First-principles data

YBO₂Se (space group Cmc2₁, #36) | SevenNet-l3i5 (machine-learned potential) | incompressibility: 48 GPa
KLi₄NBr₂ (space group R-3m, #166) | PET-OMat-S (machine-learned potential) | formation energy from the elements: -1.04 eV per atom
Zn₂Si (space group Fm-3m, #225) | r2SCAN+D3(BJ) | V/N: 16.2 Å^3/atom
MgCeSn (space group I4/mmm, #139), +3% (100) biaxial strain | HSE06 | electronic DOS in a window of about ±0.2 eV centered on the Fermi energy: 0.310 states/eV per atom | spin polarisation near the Fermi level: 18.75 % | max. atomic spin moment ms: 1.054 μB | strain energy: 14.75 meV/atom | average in-plane stress (σxx + σyy)/2 (tensile > 0): 2.740 GPa; vs expt.: unstrained MgCeSn (Pnma): ordered moment 1.45 μB (for Ce, 2 K, neutron powder diffraction)
Ba₆HfO₈ (space group Fm-3m, #225), P = 4 GPa | HSEsol | computed band gap: 3.83 eV
Ta₂Nb₂CN (space group P3m1, #156) | PBEsol | bulk resistivity at room temperature: 19.1 μΩ cm
MgZrPtAg (space group F-43m) | HSE06 | V/N: 18.0 Å^3/atom
Cd₂Mg₂SSe₃ (space group P3m1, #156) | HSE06 | lowest zone-center optical phonon frequency (negative if imaginary): 33.46 cm^-1
Y2InGaN4 (space group Amm2) | mBEEF | V/N: 15.8 Å^3/atom
In₄SbP₃ (space group Cm, #8) | r2SCAN | a-axis lattice constant: 15.90 Å | lattice parameter b: 4.282 Å | unit-cell edge length c: 7.411 Å | crystallographic density Dx: 5.007 g/cm³ | average nearest-neighbor distance ⟨dNN⟩: 2.595 Å | lattice angle β of the conventional cell: 117.7 °
ScVO₂Br₂ (space group Pmm2, #25) | LDA | electronic DOS in a window of about ±0.4 eV centered on the Fermi energy: 0.478 states/eV per atom | spin polarisation near the Fermi level: 99.98 % | max. atomic spin moment ms: 2.108 μB
CuCdVO4 (space group Cmcm) | HSE06 | computed band gap: 2.33 eV